Simulation summary

At the r²SCAN level, enargite-type Cu3PSe4 (+2% strain applied along the [100] axis) shows a calculated E_gap of 0.33 eV. When unstrained Cu3PSe4 (Pmn21) is measured, the band gap is 1.35 eV (optical band gap).
At the GW (G0W0 from HSE06) level, TiGeO4 (C2/m, no. 12) shows a calculated E_gap of 5.12 eV.
According to PET-OMat-S (machine-learned potential), the Co-Pt-Ni compound CoPt2Ni5 (I4/mmm, no. 139) (remark: without LO-TO splitting) has a highest optical phonon frequency at Γ of 264 cm^-1.
At the PET-OMat-S (machine-learned potential) level, Ag2MgSnS4 (I-42m) shows an elastic stiffness constant C44 of 22.45 GPa, a Poisson's ratio (Hill) of 0.356, a polycrystalline P-wave velocity of 4.196 km s⁻¹, an isotropic aggregate V_S of 1.981 km s⁻¹ and a θ_D from elastic constants of 228.8 K.
According to LDA, C10H10O4Se2 (P-1) (remark: doubtful: it includes the strain energy of another functional's geometry) has a ΔH_f of -0.38 eV atom⁻¹.
At the PET-MAD-S 1.6 (machine-learned potential) level, Rb2Pb2PAs (P3m1) shows a frequency of the lowest Γ-point optical mode (negative values denote imaginary frequencies) of 31.28 cm^-1.
According to HSE06+D3(BJ), La2OS2 (P4/nmm, no. 129) (remark: doubtful: the cell is unstable against strain in DFT) has an elastic stiffness constant C11 of 144.7 GPa, an elastic stiffness constant C12 of 50.93 GPa, an elastic stiffness constant C13 of 45.35 GPa, an elastic stiffness constant C33 of 104.4 GPa and an elastic stiffness constant C44 of -23.07 GPa.
At the r²SCAN level, tungsten selenide (W3Se4) (P63/m, no. 176) shows a V/N of 20.6 Å^3/atom.
According to MACE-MPA-0 (machine-learned potential), vanadium germanide (VGe2) (P6222, no. 180) has a V/N of 14.6 Å^3/atom.
At the PET-OMat-S (machine-learned potential) level, cobalt molybdenum selenide (CoMoSe4) (P2/c, no. 13) shows an isotropic shear modulus μ (Hill approximation) of 54.58 GPa, a polycrystalline Young's modulus (Hill) of 138.0 GPa, a Poisson's ratio (Hill) of 0.264, a polycrystalline P-wave velocity of 4.951 km s⁻¹, an isotropic aggregate V_S of 2.802 km s⁻¹ and a θ_D from elastic constants of 349.2 K.
According to r2SCAN+D3(BJ), HfSn2S4Se2 (P-3m1) has a V/N of 23.8 Å^3/atom.
At the r²SCAN level, B1 CdTe ((111) plane strained biaxially by -1.5%) shows a calculated E_gap of 0.00 eV. Experiment gives unstrained CdTe (F-43m) a band gap of 1.56 eV (bulk).
According to LAK, AlB4N5 (I-4m2, no. 119) ((100) plane strained biaxially by -1.5%) has a directionally averaged hole effective mass (harmonic mean) of 0.925 m0, a strain energy of 9.141 meV atom⁻¹ and a ⟨σ_∥⟩ (tension positive) of -14.09 GPa.
At the PBEsol level, the Ba-Sr-Ca compound BaSr2Ca3 (P4/mmm, no. 123) ((100) plane strained biaxially by -1%) shows a calculated E_gap of 0.00 eV.
According to PET-OMat-S (machine-learned potential), SbTe2 (C2/m, no. 12) has a V/N of 33.8 Å^3/atom.
According to SevenNet-l3i5 (machine-learned potential), the Ir-Ni compound IrNi4 (I4/mmm, no. 139) has a frequency of the lowest Γ-point optical mode (negative values denote imaginary frequencies) of 83.41 cm^-1.